Computed values

According to DFT (PBE), C4Sc2V (Ibam, #72) has an enthalpy of formation of -0.3 eV/atom.
At the DFT (PBEsol) level, MgO2Zn (P4/mmm, #123) shows a calculated VBM–CBM gap of 1.7 eV. Experimentally, MgO2Zn (alloy, P63mc) has a band gap of 4.5 eV (film).
According to revPBE, GaN4ScY2 (R-3m, #166) has a mean atomic volume of 13 A^3/atom.
At the HSE06@PBE level, zinc-blende AlP (F-43m) (+2% biaxial strain in the (001) plane) shows a calculated VBM–CBM gap of 2.1 eV. Experimentally, unstrained AlP (F-43m) has a band gap of 2.45 eV (300 K).